Computed values

crystal	space group	system	method	remark	result	experiment
SnTe	R-3m	sheet, 3 layers	HSEsol	-	theoretical E_g 0.15 eV	SnTe (ferroelectric distorted rock salt, 1 unit cell thick, Fm-3m): band gap = 1.5 eV (few layers, film, 0.63 nm, (001) face, 4.7 K, scanning tunneling spectroscopy)
ScInAlN₃(112̄0) surface	P3m1, No. 156	9.4 Å thick layer	HSE03	-	ionization potential 4.65 eV	-
MgZnGe₂O₆	R3, No. 146	-	LDA	-	theoretical E_g 3.16 eV	-
Pt2CuZn	Fm-3m	(110) surface, 4.2 Å film	PBEsol	-	D(E) averaged from about 0.2 eV below to about 0.2 eV above E_F 0.601 states/eV per atom	-
HfN	P63/mmc	(10-10) surface, 10.8 Å film	PBEsol	-	D(E) averaged from about 0.2 eV below to about 0.2 eV above E_F 0.381 states/eV per atom	-
Sr₂TiTaO₆	P4/mmm, No. 123	Ba replacing Sr, substituted fraction x = 1/8	PBE	-	energy of substitution 0.24 eV	-
zinc blende SnGe(110) surface	-	H-terminated 8.8 Å slab	rev-vdW-DF2	-	theoretical E_g 0.49 eV	-
D019 Ti₃In	-	-	PBEsol	doubtful	D(E) averaged from about 0.2 eV below to about 0.2 eV above E_F 0.851 states/eV per atom	-
Mg₆SeTe₅(101̄0) surface	P3̄m1, No. 164	10.7 Å thick layer	revPBE	doubtful: it includes the strain energy of another functional's geometry	surface energy σ 0.55 J m⁻²	-
TaNbC₂(112̄0) surface	R3̄m, No. 166	6.3 Å thick layer	PBEsol	-	mean NN distance 2.122 angstrom; distance between the top and bottom atomic planes of the slab 4.712 angstrom; min. internuclear distance 2.066 angstrom	-
LiBiCl₄	C2/m, No. 12	2D sheet, number of layers: 1	LDA	-	E_f -1.43 eV/atom	-
Sn2GeSi21	Cmm2	-	LDA	doubtful: it includes the strain energy of another functional's geometry	E_f 0.16 eV/atom	-
Pt₃Se₄Te₂	C2/m, No. 12	-	MACE-MPA-0 (machine-learned potential)	-	softest optical mode frequency at q = 0 (negative if unstable) 75.14 cm^-1	-
rutile iridium dioxide	-	neutral missing O atom, supercell of 24 atoms, under iridium-rich conditions	r2SCAN	doubtful: it includes the strain energy of another functional's geometry	energy of formation 2.10 eV	-
bismuth(III) telluride	R3̄m, No. 166	2D sheet, 2 monolayers	HSE06	-	theoretical E_g 0.87 eV	Bi2Te3 (R-3m): band gap = 0.1 eV (film, 2 layers, Scanning tunnelling spectroscopy)
SnGeO₄(010) surface	P2₁/c, No. 14	7.0 Å thick layer	PBE	-	surface energy σ 0.89 J m⁻²	-
Ga3Al4As7	Cm	Zn substituting for Ga (site 2 of 3), 1 in 9	PET-OMAD-S (machine-learned potential)	-	energy of substitution 0.63 eV	-
cesium hexachlorogermanate(111) surface	Fm3̄m, No. 225	5.9 Å thick layer	revPBE	-	CBM depth below vacuum 4.04 eV	-
InAlSb₂	R3m, No. 160	Pb replacing In, substituted fraction x = 1/7	LDA	doubtful: it includes the strain energy of another functional's geometry	energy of substitution 0.81 eV	-
Cs3CuS	P63/mmc	-	PBEsol	-	E_f -0.27 eV/atom	-
Li₂Sr₆SbAsO₁₂	R3̄, No. 148	-	PBEsol+D3	doubtful: it includes the strain energy of another functional's geometry	energy of mixing ΔE_mix (reference states: LiSr₃SbO₆ and LiSr₃AsO₆, both in space group R3̄c) 1.872 meV atom⁻¹	-
zircon-type scandium orthophosphate	-	-	TPSS	doubtful	conduction-band effective mass 2.57 m₀	-
alpha-titanium(101̄0) surface	P6₃/mmc, No. 194	5.0 Å thick layer	CHGNet 0.3.0 (machine-learned potential)	-	surface energy σ 0.60 J m⁻²	Ti (P63/mmc): mean surface energy = 1.7 J/m²
wurtzite ZnSe	P63mc	(11-20) surface, 7.9 Å film	PBE0@PBE	-	CBM depth below vacuum 3.01 eV	ZnSe (cubic, F-43m): electron affinity = 4.09 eV
Rb₂CaH₄	-	(001) thin film, approx. thickness 15 Å, Br instead of the outermost H	rev-vdW-DF2	-	theoretical direct band gap 3.812 eV	-
tin(IV) sulfide	I4̄2d, No. 122	neutral missing Sn atom, 30-atom simulation cell	PBEsol	-	theoretical largest eigenvalue gap in the neighborhood of the Fermi level 1.387 eV; theoretical energy of the lowest unoccupied state relative to the highest occupied state 1.387 eV	undoped SnS2 (CdI2 type, berndtite, P-3m1): band gap = 2.2 eV
CuNi₃	Pm3̄m, No. 221	-	PBE	-	D(E) averaged from about 0.4 eV below to about 0.4 eV above E_F 1.284 states/eV per atom; spin polarization near the Fermi level -45.41 %; maximum local spin moment 0.472 μ_B	-
InAlSe₃(112̄0) surface	R3c, No. 161	6.6 Å thick layer	PW91	-	ionization potential 5.61 eV	-
LiMg₃Ag₄	Im3̄m, No. 229	Mn replacing Li, substituted fraction x = 1/4	PBE	-	lattice parameter a 6.608 angstrom; average bond length at the dopant site (8 nearest neighbors) 2.855 angstrom; volume change per atom -0.068 %	-
MgCdZn₄O₆	P3m1, No. 156	N replacing O (site 6 of 6), dopant: N, 5.56%	PBEsol	-	lattice parameter a 3.269 angstrom; unit-cell parameter c 16.22 angstrom; average bond length at the dopant site (4 nearest neighbors) 1.964 angstrom; volume change per atom 0.061 %	-
WMoSe₂Te₂	P6̄m2, No. 187	Sb replacing Mo, substituted fraction x = 1/4	LDA	doubtful: it includes the strain energy of another functional's geometry	energy of substitution 2.99 eV	-
corundum-type indium(III) oxide(0001) surface	-	4.9 Å thick layer	LDA	-	theoretical direct band gap 1.329 eV	bulk In2O3 (Ia-3): band gap = 2.6 eV